Simulation summary

With r²SCAN, we obtain for Pd3AuGa4 (space group R3) an E_form of -0.5 eV/atom. With r²SCAN+U, we obtain for Zn15NiW8O32 (space group #1) a density ρ of 6.73 g/cc and an energy above the lowest-energy combination of other phases of 156 meV per atom. Calculations on MgMnTe2 (space group #164) with HSEsol yield an E_form of -0.8 eV/atom. Calculations on SrCu4P3 (space group #123) with r²SCAN yield an E_form of -0.5 eV/atom. In the lab, LuPb2 (I4/mmm) shows a volume of 30.03 Å³/atom (diffraction). Calculations on LuPb2 (space group #139) with r²SCAN yield a volume per atom of 28 Å^3/atom. With revTPSS, we obtain for Ta3GaC (space group Cmcm) a density ρ of 14.41 g/cc and a Fermi-level density of states of 0.40 per eV per atom. Calculations on MnPd6Bi (space group #123) with r²SCAN+rVV10 yield an E_form of -0.3 eV/atom. With r²SCAN, we obtain for the (011) surface plane of orthorhombic LiMgN a γ_surf of 0.9 J/m². With r²SCAN, we obtain for the (100) surface plane of orthorhombic Cr2B a γ_surf of 3.3 J/m². Calculations on SrLaAlO4 (space group #107) with r²SCAN yield a volume per atom of 13 Å^3/atom. With r²SCAN+rVV10, we obtain for Sc2ZrO (space group #65) a volume per atom of 17 Å^3/atom. With r²SCAN, we obtain for La2Zn6Si3 (space group #189) an incompressibility of 87 GPa. Calculations on Zr2CdAl (space group #123) with r²SCAN yield a magnetic moment of 0.0 μB/atom. With r²SCAN+U, we obtain for the (11-20) surface plane of CaTiMo(AsO4)3 (space group #161) a γ_surf of 0.6 J/m². With r²SCAN, we obtain for Cu2GaBO4 (space group #82) a volume per atom of 10 Å^3/atom. With r²SCAN, we obtain for In2Cr3O8 (space group C2/m) an E_form of -2.1 eV/atom. Calculations on Ti2Ta4Nb5 (space group #2) with r²SCAN+rVV10 yield a shear modulus of 44 GPa and a modulus of elasticity in tension of 122 GPa. With DD-r²SCANH with spin-orbit coupling, we obtain for RhTaO4 (space group I41md) a computed band gap of 2.6 eV. Calculations on La3WSi6O18 (space group #143) with r²SCAN (remark: the magnetic order is undecided) yield a max. atomic moment of 1.44 μB, a saturation magnetization of 0.09 T and an energy by which FM order is favored over the best competing order of 0.0 meV per magnetic atom. With HSE06, we obtain for HfTaN3 (space group Pnma) a computed minimum direct band gap of 0.54 eV, a computed band gap including spin-orbit coupling of 0.56 eV, a density ρ of 12.69 g/cc and an energy above the lowest-energy combination of other phases of 72 meV per atom. Calculations on the (011) surface plane of Ti15VO24 (space group #1) with r²SCAN+U yield an anion-site hydrogen adsorption energy ΔE_ads of 0.41 eV. Calculations on Ir16Ga48Cl (space group #69) (non-spin-polarized) with r²SCAN yield a density ρ of 9.45 g/cc, a cohesive energy (E_coh) of 4.24 eV/atom and a Fermi-level density of states of 0.127 per eV per atom. With r²SCAN, we obtain for the (310) surface plane of Nb4CrSi3 (space group #140) a γ_surf of 2.6 J/m². Calculations on HgIn2O4 (space group Fd-3m) with r²SCAN yield an E_form of -1.4 eV/atom.